1. AgLiTa$_2$O$_6$ [Cmmm, #65], at 4 GPa: DFT-PBE atomic volume 11.8 A^3/atom
2. YScGa4N6 [Cm], +0.8% biaxial strain in the (100) plane: PET-OMAD-S (machine-learned potential) atomic volume 12.8 A^3/atom
3. Cu (copper) [Fm$\bar{3}$m, #225], at 4 GPa: GFN1-xTB (tight binding) atomic volume 13.3 A^3/atom [experimental value: Cu (Fm-3m) at ambient pressure: volume 11.58 Å³/atom (diffraction)]
4. cubic barium titanate: PET-MAD-S 1.6 (machine-learned potential) atomic volume 12.7 A^3/atom [experimental value: volume 12.87 Å³/atom (diffraction)]